Computed values

Formula & Symmetry & Case & measured & Functional & Result \\
\hline
Ni-Ag-Cu-Ir compound NiAg$_2$Cu$_2$Ir$_2$ & P1, #1 & ordered P1 structure with 68% unlike-atom pairs & - & DFT-r2SCAN & near-Fermi-level density of states (DOS, window half-width ≈ 0.4 eV) 1.010 states/eV per atom; total energy with respect to the Cm configuration with 82% unlike-atom pairs -26.87 meV atom⁻¹ \\
La-Ir-Zn compound LaIr$_2$Zn$_2$ & I4/mmm, #139 & - & - & DFT-PBEsol & mean atomic volume 19 Å³/atom \\
B20 CrSi & - & uniaxial strain ∥ [110]: -1.5% & unstrained CrSi (P213): volume = 12.33 Å³/atom (diffraction) & DFT-PBEsol & mean atomic volume 12 Å³/atom \\
Cd3BeS2Te2 & Pm & -0.75% biaxial strain in the (001) plane & - & DFT-HSE06 & electron effective mass 0.18 m₀ \\